Computed values

At the LDA level, Al$_{2}$AgCuS$_{4}$ (I-4, tetragonal) shows a theoretical VBM–CBM gap of 1.4 eV.

At the r2SCAN level, the CuY (110) surface (Pm-3m, cubic) (9.7 Å thin film) shows a specific surface energy of 1.2 J/m^2.

According to PW91, Ga (Cmce) has a theoretical VBM–CBM gap of 0.0 eV. As measured, it has a band gap of 0 eV (a metal, no gap).

At the PBEsol level, alpha-CTa$_{2}$ shows an a-axis lattice constant of 3.097 Å and a length of lattice vector c of 4.923 Å. Experimentally, CTa2 (P-3m1) has a = 3.091 Å (α, hexagonal).